Calculated properties

compound & symmetry & case & experimental value & functional & formation enthalpy [eV atom⁻¹] \\
\hline
copper monotelluride & #164 & - & CuTe (Pmmn): formation enthalpy -23.6 kJ/mol (powder, 298 K, emf) & r2SCAN+rVV10 & -0.06 \\
Pd7Al12 & #8 & - & - & DFT-r2SCAN & -0.70 \\
Cs10Ag5MnTa4Te20 & C2/c & - & - & r2SCAN+rVV10 & -0.76 \\
K2BaB3CN2 & #5 & - & - & r2SCAN+rVV10 & -0.69 \\
AlCl2 & Pnna & - & - & r2SCAN+rVV10 & -1.37 \\
chalcopyrite BeCN2 & - & - & - & DFT-r2SCAN & -0.47 \\
Sn3Nb4O16 & Immm & - & - & DFT-HSE06 & -2.27 \\
Y3Ru2ZnN & Fd-3m & - & - & DFT-r2SCAN & -0.72 \\
KTh2Ga2Ge2N2 & #166 & - & - & r2SCAN+rVV10 & -0.96 \\
SnGe2O4 & #135 & - & - & DFT-r2SCAN & -1.44 \\
Fe2Cr3O12 & #15 & - & - & r2SCAN+U+rVV10 & -1.51 \\
CsCa4Hg2TlC16 & #164 & - & - & r2SCAN+rVV10 & -0.16 \\
LiCa4LaMg2S8 & #12 & - & - & DFT-r2SCAN & -2.13 \\
ZrTa2AlC2 & #194 & - & - & DFT-r2SCAN & -0.74 \\
V2CN & #194 & - & - & DFT-r2SCAN & -0.86 \\
Cd(NH3)2F2 & #12 & - & - & r2SCAN+D4 & -0.99 \\
TaGaSn & #129 & - & - & DFT-r2SCAN & 0.12 \\
NaY11C6 & #156 & - & - & DFT-r2SCAN & -0.39 \\
RaNb2O6 & #227 & - & - & DFT-r2SCAN & -3.00 \\
Mg2RhAgSb2 & #11 & - & - & r2SCAN+rVV10 & -0.36 \\
CdP2Se3 & P3 & - & - & r2SCANh & -0.34 \\
Li3CaYSiN4 & C2/m & - & - & DFT-r2SCAN & -1.17 \\
Y4Cd3F18 & I-43m & - & - & DFT-r2SCAN & -3.71 \\
Ba3SbTe & #156 & no spin & - & r2SCAN+rVV10 & -1.35 \\
YNi6Ge6 & #191 & - & - & DFT-r2SCAN & -0.35 \\
MgBeSe2 & #33 & - & - & r2SCAN+rVV10 & -1.16 \\
LiMgCdAlS4 & #7 & - & - & r2SCAN+rVV10 & -1.35 \\
Zr8AuAl2Pb4N4 & #6 & - & - & DFT-PBEsol & -0.92 \\
ScHf4N5 & #166 & - & - & DFT-r2SCAN & -1.97 \\
alpha-LiAlO2 & R-3m & - & LiAlO2 (P41212): formation enthalpy -1190 kJ/mol (298 K, Kubaschewski's thermochemical tables) & DFT-r2SCAN & -2.95 \\
KNaSr3Ir8Si8 & #107 & - & - & DFT-r2SCAN & -0.83 \\
CdZn2F6 & P42/mnm & - & - & DFT-r2SCAN & -2.53 \\